chalcopyrite AgInS2 (#122), +2% uniaxial strain along [100], other dimensions held by r2SCAN → calculated Eg 0.80 eV [lab value: unstrained AgInS2 (chalcopyrite, I-42d): band gap = 1.9 eV]
cubic perovskite BaMoO3 (#221), +1% uniaxial strain along [001] by LDA (VWN) → calculated Eg 0.00 eV
orthorhombic Sr2Ni3 (#71) by HSE06 → calculated Eg 0.00 eV
trigonal K3YNb2O8 (#164) by AM05 → calculated Eg 4.25 eV
tetragonal HfRu2Ge (#123) by r2SCAN → calculated Eg 0.00 eV
trigonal Hg3SSe2 (#156), at 2 GPa by PBEsol → calculated Eg 0.00 eV
vacancy-ordered double perovskite Rb2SnCl6, -2% uniaxial strain along [001] by evGW0@r2SCAN → calculated Eg 5.72 eV [lab value: unstrained Rb2SnCl6 (Fm-3m): optical gap = 4.42 eV (powder, diffuse reflectance)]
Cr2Mn (Cmcm), +1.6% biaxial strain in the (010) plane by HSE06 → calculated Eg 0.00 eV
GeSi7C8 (P-4m2) by DD-RSH-CAM → calculated Eg 2.48 eV
monoclinic ordered GeS0.5Se1.5 (#8), -3.6% biaxial strain in the (001) plane by PBEsol+D3(BJ) → calculated Eg 0.25 eV
beta-TiCu3 by OFR2 → calculated Eg 0.00 eV
Be2CdSSe2 (Cmc21), on the lattice of Be2ZnSSe2 by evGW@r2SCAN → calculated Eg 4.57 eV